DFT results

O9 Sn1 Sr3 Ti2 in P-3m1; hybrid DFT (HSE06); calculated smallest direct gap 4.311 eV
magnesia (MgO) in F-43m; evGW0@PBEsol; calculated smallest direct gap 6.338 eV [measured: MgO (Fm-3m): band gap = 7.77 eV]
Al1 B2 N3 in Imm2, 20 GPa; hybrid DFT (HSE06); calculated smallest direct gap 4.815 eV
Lu1 O2 Rb1 in P6<sub>3</sub>/mmc; hybrid DFT (HSE06); calculated smallest direct gap 5.169 eV
PbSbO2I in I4mm; WC; calculated smallest direct gap 1.594 eV [measured: PbSbO2I (alloy, I4/mmm): band gap = 2.48 eV (UV/Vis diffuse reflectance)]
wurtzite ZnS in P63mc, +3% shear strain between [0001] and [11-20]; GLLB-SC; calculated smallest direct gap 3.675 eV [measured: unstrained ZnS (2H, P63mc): band gap = 3.91 eV (2 K, gap at Gamma)]
CdSnO3 in R3c; PBE0-1/3; calculated smallest direct gap 3.985 eV [measured: CdSnO3 (Pnma): band gap = 3.0 eV (powder)]
lithium orthotantalate (Li<sub>3</sub>TaO<sub>4</sub>) in C2/m, -2% (001) biaxial strain; DFT (PBEsol); calculated smallest direct gap 2.408 eV [measured: unstrained Li3TaO4 (alloy, Fm-3m): smallest direct gap = 4.95 eV (diffuse reflectance)]
Bi1 Li1 Rh1 Y1 in F-43m; r²SCAN50; calculated smallest direct gap 2.131 eV
AgCuTl2S4 in I-42m, +3.6% biaxial strain in the (001) plane, other dimensions held; TPSSh; calculated smallest direct gap 0.221 eV
Si2 Sn1 in I-4m2, -2% (001) biaxial strain; B3LYP; calculated smallest direct gap 1.569 eV
Ag4 Cs1 K1 Rb2 S4 in C2/m, biaxially strained by +2% in the (100) plane, cell otherwise fixed; DFT (LDA); calculated smallest direct gap 0.296 eV
Sc2Te2Se in Cc; evGW0@r²SCAN; calculated smallest direct gap 1.877 eV
K1 Nb1 O6 Sc2 in R3; OFR2; calculated smallest direct gap 3.548 eV
Al2 Ga1 N3 in P4/nmm, -2.4% (110) biaxial strain; DD-RSH-CAM; calculated smallest direct gap 4.413 eV [measured: Al2 Ga1 N3 (alloy, P63mc): band gap = 4.87 eV (film, optical transmittance and reflectance)]
Sc3GaAlN5 in I4mm; DD-r²SCANH; calculated smallest direct gap 1.493 eV
Ra1 S1 Sr1 Te1 in R3m, uniaxial [0001] strain of +2%; hybrid DFT (HSE06); calculated smallest direct gap 2.915 eV
In2Ga2AlAs5 in R3m, on the lattice of In2Ga2AlP5; hybrid DFT (HSE06); calculated smallest direct gap 1.296 eV
Bi1 I1 Zn1 in Cmcm, uniaxial [001] strain of -1.6%; HSE06+D3(BJ); calculated smallest direct gap 0.681 eV
Al3 In1 Mg2 O8 in R-3m; B3PW91; calculated smallest direct gap 5.724 eV
high-temperature tetragonal niobium oxide phosphate; hybrid DFT (HSE06); calculated smallest direct gap 5.277 eV
Ag1 Cl6 Cs2 Rh1 in P-3m1, -2% (10-10) biaxial strain; hybrid DFT (HSE06); calculated smallest direct gap 2.495 eV
ordered Ge<sub>0.4375</sub>Si<sub>0.5625</sub> in P3m1; hybrid DFT (HSE06); calculated smallest direct gap 1.203 eV
rhombohedral Se in R-3, at 2 GPa; GLLB-SC; calculated smallest direct gap 2.208 eV [measured: Se (P3221) at ambient pressure: smallest direct gap = 1.95 eV (at an unstated temperature)]
Bi2 S1 Se2 in R-3m; HSE06+D3; calculated smallest direct gap 0.878 eV
Br2 Cl1 Si1 in C2/m; GW (G0W0@HSE06); calculated smallest direct gap 7.318 eV
Ga3 In1 P1 Sb3 in P3m1, under uniaxial strain of +2% in the [0001] direction, other dimensions fixed; HSE12+SOC; calculated smallest direct gap 0.258 eV; energy relative to the unstrained cell 4.409 meV/atom; uniaxial stress, positive in tension 2.470 GPa
Al1 As3 Ga3 Sb1 in R3m; GW (G0W0@HSE06); calculated smallest direct gap 1.147 eV
Sc2 Sn2 Te5 in P-3m1; rev-vdW-DF2 (remark: doubtful: the gap is so narrow that the bands may be crossed or inverted); calculated smallest direct gap 0.560 eV
As2 Ba1 Hf1 O8 in P-3; B3LYP; calculated smallest direct gap 6.348 eV
B4 N1 P3 in Imm2, biaxially strained by +3% in the (010) plane, cell otherwise fixed; r²SCAN+rVV10; calculated smallest direct gap 0.871 eV
Ga1 N4 Sc2 Y1 in Pm; r²SCAN0; calculated smallest direct gap 3.777 eV